{"compound": "Bi4SeS5", "space_group": "C2/m", "method": "HSE06", "computed minimum direct band gap [eV]": 1.03, "computed band gap including spin-orbit coupling [eV]": 0.43, "computed minimum direct band gap with spin-orbit coupling [eV]": 0.43}
{"compound": "C30H32N6NiO4P2S4", "space_group": "P-1", "method": "r²SCAN+rVV10", "computed minimum direct band gap [eV]": 0.60}
{"compound": "Ag2 O4 Ra1", "space_group": "I4_1/a", "method": "HSE06", "computed minimum direct band gap [eV]": 2.45, "computed band gap including spin-orbit coupling [eV]": 2.31, "computed minimum direct band gap with spin-orbit coupling [eV]": 2.34}
{"compound": "Br6 Fe1 Po1", "space_group": "P-1", "method": "HSE06", "computed minimum direct band gap [eV]": 2.96, "computed band gap including spin-orbit coupling [eV]": 1.69}
{"compound": "Cl3 Na1 Pb1", "space_group": "Cmcm", "method": "HSE06", "computed minimum direct band gap [eV]": 4.53, "computed band gap including spin-orbit coupling [eV]": 3.56, "computed minimum direct band gap with spin-orbit coupling [eV]": 3.85}
{"compound": "Ag1 F6 Ga1 Ni1", "space_group": "P-31c", "method": "HSE06", "computed minimum direct band gap [eV]": 4.32}
{"compound": "Bi1 I1 O2 Pb1", "space_group": "Cmcm", "measured": "Bi1 I1 O2 Pb1 (alloy, I4/mmm): band gap = 2.34 eV (optical absorption)", "method": "HSE06", "computed minimum direct band gap [eV]": 3.36, "computed band gap including spin-orbit coupling [eV]": 2.48, "computed minimum direct band gap with spin-orbit coupling [eV]": 2.83}
{"compound": "CsKAu2Te2", "space_group": "P-3m1", "method": "HSE06", "computed minimum direct band gap [eV]": 0.07, "computed band gap including spin-orbit coupling [eV]": 0.00}
{"compound": "As1 Br5 Cu2", "space_group": "P1", "method": "HSE06", "computed minimum direct band gap [eV]": 2.02, "computed band gap including spin-orbit coupling [eV]": 1.75}
{"compound": "SrMgTe2", "space_group": "R-3m", "method": "HSE06", "computed minimum direct band gap [eV]": 2.89, "computed band gap including spin-orbit coupling [eV]": 2.23, "computed minimum direct band gap with spin-orbit coupling [eV]": 2.64}
{"compound": "O8 Sn1 W2", "space_group": "P2/c", "method": "HSE06", "computed minimum direct band gap [eV]": 4.36, "computed band gap including spin-orbit coupling [eV]": 4.29, "computed minimum direct band gap with spin-orbit coupling [eV]": 4.36}
{"compound": "Dy1 Mo2 O9 Sb1", "space_group": "C2/c", "method": "HSE06", "remark": "4f levels left out", "computed minimum direct band gap [eV]": 4.27, "computed band gap including spin-orbit coupling [eV]": 4.21, "computed minimum direct band gap with spin-orbit coupling [eV]": 4.26}
{"compound": "Br6 Ce1 I2", "space_group": "C2/c", "method": "HSE06", "computed minimum direct band gap [eV]": 1.17, "computed band gap including spin-orbit coupling [eV]": 0.82, "computed minimum direct band gap with spin-orbit coupling [eV]": 0.82}
{"compound": "Hg1 I6 Y2", "space_group": "P-31m", "method": "r²SCAN+rVV10", "computed minimum direct band gap [eV]": 2.55, "computed band gap including spin-orbit coupling [eV]": 2.10}
{"compound": "Ca1 H5 Sc1", "space_group": "C2/c", "method": "HSE06", "computed minimum direct band gap [eV]": 3.13, "computed band gap including spin-orbit coupling [eV]": 2.13}
{"compound": "C12H12Cl4N2O4", "space_group": "C2/c", "method": "HSE06", "computed minimum direct band gap [eV]": 5.04, "computed band gap including spin-orbit coupling [eV]": 5.00}
{"compound": "Ni1 O6 Pt1 Sn1", "space_group": "P4_2nm", "method": "HSE06", "computed minimum direct band gap [eV]": 0.58}
{"compound": "Ba1 Ge1 O3", "space_group": "C2/c", "method": "HSE06", "computed minimum direct band gap [eV]": 5.28, "computed band gap including spin-orbit coupling [eV]": 5.16}
{"compound": "hexagonal GdCl3", "method": "HSE06", "computed minimum direct band gap [eV]": 5.30}
{"compound": "HeSiO2", "space_group": "R-3c", "method": "r2SCAN", "computed minimum direct band gap [eV]": 7.67}
{"compound": "RbAgPuSeS2", "space_group": "P21/m", "method": "HSE06", "computed minimum direct band gap [eV]": 0.58}
{"compound": "F6 In2 Mn1 Zn1", "space_group": "Fm-3m", "method": "HSE06", "computed minimum direct band gap [eV]": 3.71}
{"compound": "CdSn2F6·6H2O", "space_group": "P-1", "method": "r²SCAN+rVV10", "computed minimum direct band gap [eV]": 4.49, "computed band gap including spin-orbit coupling [eV]": 4.46}
{"compound": "C16H14N8S2", "space_group": "P2_1/c", "method": "HSE06", "computed minimum direct band gap [eV]": 4.51, "computed band gap including spin-orbit coupling [eV]": 4.46}
{"compound": "BaFe2AmO5", "space_group": "P4/mmm", "method": "HSE06", "computed minimum direct band gap [eV]": 0.30}
{"compound": "C30H26Co3O16", "space_group": "P-1", "method": "HSE06", "computed minimum direct band gap [eV]": 2.95}
{"compound": "TiRuF6", "space_group": "R-3", "method": "r²SCAN+U", "computed minimum direct band gap [eV]": 1.06}
{"compound": "Sc2 Te3", "space_group": "Fddd", "method": "GW (G₀W₀@HSE06)", "computed minimum direct band gap [eV]": 1.06, "QP weight at the VBM": 0.79, "quasiparticle weight at the conduction band minimum": 0.76}
{"compound": "O19 Ta6 Te2", "space_group": "P6_3/m", "method": "HSE06", "computed minimum direct band gap [eV]": 4.47, "computed band gap including spin-orbit coupling [eV]": 4.33, "computed minimum direct band gap with spin-orbit coupling [eV]": 4.46}
{"compound": "FeMoO4", "space_group": "P2/c", "method": "HSE06", "computed minimum direct band gap [eV]": 1.54}
{"compound": "Cs2 Ge1 S2 Te1", "space_group": "C2/m", "method": "HSE06", "computed minimum direct band gap [eV]": 2.65, "computed band gap including spin-orbit coupling [eV]": 2.45, "computed minimum direct band gap with spin-orbit coupling [eV]": 2.54}
{"compound": "Gd2 Na1 O6 Ru1", "space_group": "P2_1/c", "method": "HSE06", "computed minimum direct band gap [eV]": 2.81}